Computed values

Crystal & Space group & System & measured & Method & Remark & Result \\
\hline
NbPt$_{3}$S$_{8}$ & P$\bar{3}$m1, No. 164 & biaxially strained by +1.2% in the (0001) plane & - & HSE06+D3(BJ) & - & theoretical band-gap energy 0.00 eV \\
ScGeBiTe4 & - & sheet & - & GGA-PBEsol & - & m$_{h}$* (harmonic average over directions) 0.373 mₑ \\
TlSeO2F & P21/m & - & - & r²SCAN & - & density 5.655 g/cm³; mean nearest-neighbour distance 1.939 Å; unit cell dimension a 4.577 Å; length of lattice vector b 6.170 Å; c-axis lattice parameter 7.246 Å; conventional unit-cell parameter β 106.4 degrees \\
Mn4FePtNi4 & P4mm & - & - & GGA-PBEsol & - & density of electronic states g(E) within roughly 0.2 eV on either side of the Fermi level 0.897 states/eV per atom; spin polarization around the Fermi energy -22.59 %; modulus of rigidity (Hill average) 53.33 GPa; Young's modulus (Voigt–Reuss–Hill average) 145.0 GPa; C$_{11}$ 206.9 GPa; C$_{12}$ 187.8 GPa \\
IrSn2 & Fm-3m & +0.75% biaxial strain in the (110) plane & - & LDA & - & density of electronic states g(E) within roughly 0.2 eV on either side of the Fermi level 0.434 states/eV per atom; mean Fermi speed 7.520 10⁵ m/s; energy difference ΔE with respect to the unstrained lattice 1.131 meV atom⁻¹; average of the two in-plane principal stresses (tension taken as positive) 1.171 GPa \\
Pd2Au2In3Sn & Pmm2 & - & - & PET-OMat-S (machine-learned potential) & without LO-TO splitting & highest Γ-point phonon frequency 161 cm-1 \\
ZnSiP$_{2}$ (zinc silicon phosphide) & Pna2$_{1}$, No. 33 & ε = +1.5% along [100], all other strain components zero & - & r²SCAN & - & median ħω of optical transitions 4.797 eV; energy difference ΔE with respect to the unstrained lattice 2.220 meV atom⁻¹; σ (uniaxial, tension positive) 2.624 GPa \\
Cs$_{2}$AgLaCl$_{6}$ & Fm$\bar{3}$m, No. 225 & - & - & r²SCAN & - & average volume per atom 33.0 Å3/atom \\
Mn$_{6}$CoNi & P$\bar{6}$m2, No. 187 & - & - & GGA-PBEsol & - & average volume per atom 10.2 Å3/atom \\
Ti$_{5}$Co$_{4}$Al & P4/mmm, No. 123 & biaxially strained by -2% in the (110) plane & - & GGA-PBEsol & - & theoretical band-gap energy 0.00 eV \\
LiLuCl$_{4}$ & I4$_{1}$/a, No. 88 & biaxially strained by -1.2% in the (100) plane & - & r²SCAN & doubtful & m$_{h}$* (harmonic average over directions) 1.951 mₑ \\
FePt$_{2}$Zn & P4/mmm, No. 123 & biaxially strained by +2.4% in the (001) plane, cell otherwise fixed & - & PBEsol+SOC & - & theoretical band-gap energy 0.00 eV \\
In$_{2}$PbS$_{5}$ & P1, No. 1 & constrained to the In$_{2}$SnS$_{5}$ lattice & - & PBEsol+D3 & - & electron effective mass 0.32 mₑ \\
Na$_{5}$AgAs$_{2}$ & R$\bar{3}$m, No. 166 & - & - & PET-OMat-S+D3(BJ) (machine-learned potential) & - & lowest zone-center optical phonon frequency (negative if imaginary) 57.19 cm-1 \\
Ga1 Na1 Te2 & P$\bar{4}$m2, #115 & -0.5% biaxial strain in the (001) plane & - & HLE17 & - & theoretical direct band gap 0.920 eV \\
Cs$_{2}$CuAuCl$_{6}$ & I4/mmm, No. 139 & - & - & MACE-MPA-0 (machine-learned potential) & - & average volume per atom 30.5 Å3/atom \\
BiVSe4 & C2/m & - & - & LDA & doubtful: it includes the strain energy of another functional's geometry & E$_{form}$ -0.39 eV atom⁻¹ \\
chalcopyrite copper gallium telluride & - & uniaxially strained by +1% along [110] & CuGaTe2 (I-42d): band gap = 1.24 eV (300 K, p-type) & B1WC & - & theoretical band-gap energy 1.21 eV \\
MnAlGe (manganese aluminum germanide) & Pmmn, No. 59 & ↑↓↑↓ spin order & MnAlGe (P4/nmm): band gap = 0 eV (metallic, no gap) & HSE & - & theoretical band-gap energy 0.00 eV \\
MgZn$_{3}$SeTe$_{3}$ & R3m, No. 160 & - & - & GGA-PBEsol & - & lowest zone-center optical phonon frequency (negative if imaginary) 34.34 cm-1 \\
C10H10Ru & Pnma & +3% shear strain between [100] and [001] & - & HSE06+D3 & - & theoretical direct band gap 5.174 eV; energy difference ΔE with respect to the unstrained lattice 0.210 meV atom⁻¹; stress in shear 0.185 GPa \\
AgCu & P2$_{1}$/m, No. 11 & - & - & GGA-PBEsol & - & E$_{form}$ 0.08 eV atom⁻¹ \\
cubic Dy1 Ni2 Pb1 & Fm$\bar{3}$m, #225 & - & - & TM & - & density of electronic states g(E) within roughly 0.2 eV on either side of the Fermi level 2.294 states/eV per atom; mean Fermi speed 1.190 10⁵ m/s; spin polarization around the Fermi energy -70.00 %; highest spin moment of any atom 4.656 μ_B \\
Mg$_{3}$IrO$_{6}$ & R$\bar{3}$, No. 148 & biaxially strained by +1% in the (0001) plane & - & MACE-MPA-0 (machine-learned potential) & - & average volume per atom 11.3 Å3/atom \\
Mn$_{2}$AlGaN & P4/mmm, No. 123 & - & - & r2SCAN-L & - & magnetization M 1.02 μB/atom \\
tetragonal barium manganese tungstate & I4/mmm & - & - & GGA-PBEsol & not the ground state & average volume per atom 13.5 Å3/atom \\
YRh$_{2}$GaPb & P4/nmm, No. 129 & - & - & MVS & - & theoretical band-gap energy 0.00 eV \\
BAl$_{2}$N$_{2}$As & P3m1, No. 156 & - & - & GGA-PBEsol & - & average volume per atom 11.7 Å3/atom \\
In$_{2}$CN$_{2}$O$_{2}$ & P6$_{3}$/mmc, No. 194 & - & - & r²SCAN & - & incompressibility 148 GPa \\
In$_{2}$Ga$_{4}$AlSb$_{7}$ & R3m, No. 160 & biaxially strained by +4.5% in the (11$\bar{2}$0) plane & - & PET-MAD-S 1.6 (machine-learned potential) & - & energy difference ΔE with respect to the unstrained lattice 35.06 meV atom⁻¹; average of the two in-plane principal stresses (tension taken as positive) 3.862 GPa \\
FeO & P63/mmc & - & - & LDA & - & magnetization M 1.99 μB/atom \\
In$_{4}$HgSe$_{3}$ & P2/c, No. 13 & constrained to the In$_{4}$HgTe$_{3}$ lattice & - & SG4 & - & density of electronic states g(E) within roughly 0.4 eV on either side of the Fermi level 0.359 states/eV per atom \\